First-principles data

At the DFT (PBE) level, RuCoPtSi6 (space group Imm2) shows a volume of 14.7 Å3/atom.

At the GFN1-xTB (tight binding) level, willemite-II Si$_{3}$N$_{4}$ (space group I$\bar{4}$3d) (+1% strain applied along the [001] axis) shows a calculated band gap of 4.56 eV. When unstrained Si3N4 (amorphous) is measured, the band gap is 4.8 eV (photoelectron spectroscopy).

At the DFT (PBE) level, WMoO6 (space group P4mm) (remark: doubtful: the gap is so narrow that the bands may be inverted) shows a directionally averaged hole effective mass (harmonic mean) of 1.687 mₑ.

At the DFT (PBE) level, Rb3K3Ag2O2 (space group P-4m2) (remark: without LO-TO splitting) shows a maximum zone-center phonon frequency (no LO-TO splitting) of 260 cm⁻¹.

According to GFN1-xTB (tight binding), a nanosheet of TiSSe (remark: doubtful: so small a gap may close between the k-points) has a calculated band gap of 0.08 eV.

According to DFT (PBE), VSeO$_{4}$ (space group P2$_{1}$/c) (FM ordering) has a net magnetization of 0.17 Bohr magnetons per atom.

According to MACE-MPA-0+D3(BJ) (machine-learned potential), wurtzite CdO has a volume of 16.6 Å3/atom. As measured, CdO (Fm-3m) has a volume of 12.94 Å³/atom (diffraction).

According to DFT (PBEsol), CdGeO$_{3}$ (space group R$\bar{3}$c) (+2% biaxial strain parallel to (0001), zero out-of-plane strain) has an average nearest-neighbor distance of 2.004 angstrom, a shortest O nearest-neighbour distance of 1.950 angstrom and a maximum first-shell bond length around oxygen of 1.950 angstrom.

According to SevenNet-0 (machine-learned potential), Au$_{3}$Ag$_{2}$ (space group P$\bar{3}$m1) (remark: without LO-TO splitting) has a maximum zone-center phonon frequency (no LO-TO splitting) of 158 cm⁻¹.

According to DFT (LDA), bcc Ni has a net magnetization of 0.55 Bohr magnetons per atom. Measurements on Ni (bcc, Im-3m) find a saturation moment per atom of 0.52 μB (film under 3.5 nm thick on GaAs(001)).

At the DFT (r2SCAN) level, Sr$_{4}$RuIrO$_{8}$ (space group C2/m) (remark: doubtful) shows a maximum site-projected spin moment of 1.472 Bohr magnetons.

At the HSE06@PBE level, hexagonal La$_{2}$O$_{2}$S (+2.4% biaxial strain parallel to (11$\bar{2}$0), zero out-of-plane strain) shows a calculated band gap of 4.12 eV.